BiLiRb2 [Cmcm, #63], (001)-plane biaxial strain: +1% by PBEsol => lowest optical phonon at the zone centre (negative if imaginary) 40.09 cm⁻¹
PdAl2 [P-62m] by optPBE-vdW => lowest optical phonon at the zone centre (negative if imaginary) 20.52 cm⁻¹
Cd5SSe3Te [R3m, #160], +2.4% uniaxial strain parallel to [11-20] by PBEsol => lowest optical phonon at the zone centre (negative if imaginary) 21.31 cm⁻¹
SnZr2 [Cmmm, #65] by PBEsol => lowest optical phonon at the zone centre (negative if imaginary) 92.46 cm⁻¹
InAl3N2As2 [Cm] by r2SCAN => lowest optical phonon at the zone centre (negative if imaginary) 39.44 cm⁻¹
ZnCa2Sr [P4/mmm, #123] by PBEsol => lowest optical phonon at the zone centre (negative if imaginary) 57.36 cm⁻¹, resistivity from phonons at 300 K (in the basal plane) 25.05 μΩ cm, resistivity from phonons at 300 K (along c) 18.27 μΩ cm, electron-phonon coupling constant λ 0.224, electrons' mean free path at 300 K 9.408 nm
L21 Co2FeGe by HSEsol => lowest optical phonon at the zone centre (negative if imaginary) 217.9 cm⁻¹
In2AsN [P4/mmm, #123], P = 8 GPa by r2SCAN => lowest optical phonon at the zone centre (negative if imaginary) -154.0 cm⁻¹
Zr3S2Se4 [P-3m1, #164], (0001)-plane biaxial strain: -1% by GFN1-xTB (tight binding) (remark: doubtful: it relaxed to a cell whose proportions differ from the given one's by over 8%) => lowest optical phonon at the zone centre (negative if imaginary) 19.12 cm⁻¹
hexagonal barium bromide [P-62m, #189], -1.5% uniaxial strain parallel to [1-100] by PBEsol => lowest optical phonon at the zone centre (negative if imaginary) 39.15 cm⁻¹, mean electronic relative permittivity 3.905, long-wavelength refractive index (mean over directions) 1.976; vs experiment: unstrained BaBr2 (Pnma): refractive index = 1.75 (single value)
Pb3CdS3Se [R3m, #160], lattice fixed to that of CdHg3S3Se by r2SCAN (remark: doubtful: a control may not isolate what it is meant to, or may not be quite as described) => lowest optical phonon at the zone centre (negative if imaginary) -51.42 cm⁻¹
Sr2BiSb2 [Immm], on the lattice of Ba2BiSb2 by HSE06 => lowest optical phonon at the zone centre (negative if imaginary) 51.87 cm⁻¹
CrB-type niobium monoboride by HSEsol => lowest optical phonon at the zone centre (negative if imaginary) 229.0 cm⁻¹
In3As2Sb [Imm2, #44] by r2SCAN => lowest optical phonon at the zone centre (negative if imaginary) 46.82 cm⁻¹, mean lattice thermal conductivity at 300 K 13.46 W/(m K), mean lattice thermal conductivity at 300 K with a single isotope of each element 13.49 W/(m K)
Cu2SnSiO6 [Pmm2], +2.25% shear strain between [100] and [010] by r2SCAN (remark: not the ground state; doubtful: it relaxed to a cell whose proportions differ from the given one's by over 8%) => lowest optical phonon at the zone centre (negative if imaginary) 29.94 cm⁻¹
CdFr2Te2 [Ibam, #72] by r2SCAN => lowest optical phonon at the zone centre (negative if imaginary) 30.49 cm⁻¹, mean electronic relative permittivity 4.484, long-wavelength refractive index (mean over directions) 2.118
Pt2NiAl [P4/mmm] by HSE12 => lowest optical phonon at the zone centre (negative if imaginary) 92.35 cm⁻¹
AlGa2In2P5 [Imm2, #44] by r2SCAN => lowest optical phonon at the zone centre (negative if imaginary) 63.09 cm⁻¹, mean lattice thermal conductivity at 300 K 26.54 W/(m K), mean lattice thermal conductivity at 300 K with a single isotope of each element 26.88 W/(m K)
Ni3RuLu2 [R-3m, #166], (10-10)-plane biaxial strain: -3.6% by PBEsol => lowest optical phonon at the zone centre (negative if imaginary) 103.4 cm⁻¹
ScPd4Au [F-43m] by SevenNet-0 (machine-learned potential) => lowest optical phonon at the zone centre (negative if imaginary) -62.16 cm⁻¹
ZnBa4 [I4/m, #87] by HSE06 => lowest optical phonon at the zone centre (negative if imaginary) 41.27 cm⁻¹
LaAlO3 (LAO) [P63/mmc, #194] by PBEsol => lowest optical phonon at the zone centre (negative if imaginary) 63.56 cm⁻¹, mean electronic relative permittivity 4.096, long-wavelength refractive index (mean over directions) 2.024, birefringence (extraordinary less ordinary index) -0.049; vs experiment: LaAlO3 (R-3c): refractive index = 2 (at 1240 nm, spectroscopic ellipsometry); LaAlO3 (phase not stated): electronic permittivity = 4
PdRh2Ga3 [P4/mmm] by PBEsol => lowest optical phonon at the zone centre (negative if imaginary) 65.90 cm⁻¹, resistivity from phonons at 300 K (in the basal plane) 30.95 μΩ cm, resistivity from phonons at 300 K (along c) 19.93 μΩ cm, electron-phonon coupling constant λ 0.576, electrons' mean free path at 300 K 6.499 nm
Sn3AgBa [I4mm, #107], lattice fixed to that of BaCuSn3 by r2SCAN => lowest optical phonon at the zone centre (negative if imaginary) 57.20 cm⁻¹